Computed values

| Crystal | Method | Remark | top zone-centre optical mode [cm-1] | experimental value |
|---|---|---|---|---|
| cubic GaSb | SevenNet-0 (machine-learned potential) | without LO-TO splitting | 182 | highest zone-centre phonon = 225.6 cm⁻¹ (zinc blende, Raman scattering) |